Computed values

With r2SCAN meta-GGA, we obtain for TiCu3O4 (space group P2/m, #10) (under 3 GPa pressure) a distance from O to its farthest first-shell neighbor of 2.009 Å and a dilatation ΔV/V of -2.271 %. Calculations on Fe3Ni2 (space group C2/m, #12) with DFT (PBEsol) yield a mean density of states in a window of roughly ±0.2 eV centred on EF of 1.135 states/eV per atom and a max. atomic spin moment ms of 2.507 Bohr magnetons. Experiment gives Fe0.6Ni0.4 (alloy, Fm-3m) an ordered moment of 2.44 μB (polycrystal, for Fe, 298 K, disordered, neutron scattering). Calculations on DyCr4Al8 (space group I4/mmm, #139) with DFT (PBE) yield an average volume per atom of 15 Å3/atom. Calculations on ScTaO4 (space group Pbcn, #60) with MACE-MPA-0 (machine-learned potential) yield an average volume per atom of 12 Å3/atom. With HSE06@PBE, we obtain for HfSiO4 (space group I4_1md, #109) a theoretical lowest direct bandgap of 5.362 eV. With MACE-MPA-0 (machine-learned potential), we obtain for a two-dimensional crystal of AgBP2S6 (both in-plane lattice constants changed by +1.5%) a strain energy Es of 3.180 meV atom⁻¹ and an average in-plane stress (tensile positive) of 0.984 N/m. Calculations on CdSiO3 (space group C2/m, #12) (-4.5% (100) biaxial strain, out-of-plane dimension fixed) with HSE06@PBE yield a theoretical bandgap of 4.0 eV. As measured, unstrained CdSiO3 (P21/c) has a band gap of 5.1 eV (powder, 10 K, synchrotron UV-VUV luminescence excitation edge). Calculations on W3ReTe8 (space group P-6m2, #187) (under 1.5 GPa pressure) with rVV10 yield a theoretical bandgap of 0.0 eV. With DFT (PBEsol), we obtain for TiW (space group Pm-3m, #221) (+1% (001) biaxial strain, out-of-plane dimension fixed) a lowest ω_opt(Γ) (< 0 if imaginary) of 236.7 cm-1. With MACE-MPA-0+D3(BJ) (machine-learned potential), we obtain for SnSi4C5 (space group R3m, #160) (ε_biax = +4.5% in the (0001) plane) a strain energy Es of 60.60 meV atom⁻¹ and an average in-plane stress (σxx + σyy)/2 (tensile > 0) of 17.25 GPa. Calculations on SnO (space group Pmn21) (+2.25% shear strain between [001] and [100]) with HSE06@PBE yield a theoretical lowest direct bandgap of 2.555 eV. Measurements on unstrained SnO (P4/nmm) find a smallest direct gap of 2.27 eV. With DFT (PBEsol), we obtain for Cs2ScTlCl6 (space group Fm-3m, #225) a cell length a of 10.93 Å, a crystallographic density Dx of 3.700 g/cm³, a mean distance to the closest neighbouring atom of 2.803 Å, a min. Sc–1NN distance of 2.470 Å and a distance from Sc to its farthest first-shell neighbor of 2.470 Å. With DFT (PBE), we obtain for Zn3S2Se (space group P3m1, #156) (ε_biax = -1.2% in the (11-20) plane) an εs of 10. With AM05, we obtain for fluorite ZrO2 a me* of 0.76 m_0. Calculations on YCd2 (space group P6/mmm, #191) (+4.5% (11-20) biaxial strain, out-of-plane dimension fixed) with DFT (PBE) yield a mean distance to the closest neighbouring atom of 3.062 Å, a min. Y–1NN distance of 3.406 Å and a distance from Y to its farthest first-shell neighbor of 3.656 Å. With r²SCAN+rVV10, we obtain for Cs4AgInH8 (space group Cmmm, #65) (remark: doubtful) a mean density of states in a window of roughly ±0.4 eV centred on EF of 0.359 states/eV per atom. With RPBE, we obtain for CdHgSTe (space group P4/mmm, #123) (under 4.5 GPa pressure) a mean density of states in a window of roughly ±0.2 eV centred on EF of 0.260 states/eV per atom and an average Fermi velocity of 6.852 10⁵ m/s. Calculations on double perovskite Ba2CaIrO6 (uniaxial strain ε = +1.6% along [001]) with r2SCAN meta-GGA (remark: not the ground state) yield a magnetization M of 0.0 μB/atom. With GFN1-xTB (tight binding), we obtain for NbSi3C2Ge2 (space group Amm2, #38) (remark: doubtful: it relaxed to a cell whose proportions differ from the given one's by over 8%) a bulk modulus B0 of 108 GPa. With PET-OMat-S (machine-learned potential), we obtain for Mn3Co3Ni2N2 (space group P4mm, #99) a polycrystalline shear modulus in the Voigt-Reuss-Hill approximation of 66.05 GPa, an E_VRH of 171.9 GPa and an energy per atom referenced to the P-4m2 atomic arrangement of 6.806 meV atom⁻¹. With r2SCAN meta-GGA, we obtain for Ag4VMn3O8 (space group P2/m) a max. atomic spin moment ms of 3.850 Bohr magnetons. Calculations on Ga2AlN3 (space group P3m1, #156) with DFT (PBEsol) yield a cell length a of 3.152 Å, a c-axis length of 7.719 Å, a crystallographic density Dx of 5.212 g/cm³ and a mean distance to the closest neighbouring atom of 1.918 Å. Calculations on Sr3HfZr2O9 (space group Cmmm, #65) with DFT-LDA (remark: doubtful: it includes the strain energy of another functional's geometry) yield a formation energy from the elements of -3.7 eV/atom. Calculations on PbSnS2 (space group R-3m) with PBE0 yield a theoretical bandgap of 0.9 eV. As measured, PbSnS2 (Pnma) has an optical gap of 1.05 eV. Calculations on ZnTe (space group F-43m) (+1.6% uniaxial strain along [001]) with DFT (PBE) yield an average volume per atom of 30 Å3/atom. When unstrained ZnTe (F-43m) is measured, the volume is 28.22 Å³/atom (diffraction). With SevenNet-l3i5 (machine-learned potential), we obtain for PdFe (space group Pm-3m, #221) (remark: not the ground state) an average volume per atom of 15 Å3/atom. With DFT (PBE), we obtain for TmCoP2 (space group P4/nmm, #129) an average volume per atom of 16 Å3/atom. Calculations on PdNiB (space group Pmn2_1, #31) with WC yield a mean density of states in a window of roughly ±0.2 eV centred on EF of 0.326 states/eV per atom. With r²SCAN+D3(BJ), we obtain for LiNbO3-type ZnGeO3 a directionally averaged hole effective mass (harmonic mean) of 2.535 m_0. Calculations on Ba3ZrHf2O9 (space group P4/mmm, #123) (uniaxial strain ε = +1.5% along [001]) with DFT-LDA yield a cell length a of 4.116 Å, a c-axis length of 12.57 Å, a crystallographic density Dx of 7.829 g/cm³, a mean distance to the closest neighbouring atom of 2.234 Å, a min. O–1NN distance of 2.058 Å and a distance from O to its farthest first-shell neighbor of 2.117 Å. With rSCAN, we obtain for Li2BeSiO4 (space group Pc) a theoretical bandgap of 6.8 eV. Calculations on Pd3Ni5 (space group P2/m, #10) with MACE-MPA-0 (machine-learned potential) (remark: without LO-TO splitting) yield a highest Γ-point phonon frequency of 262 cm-1.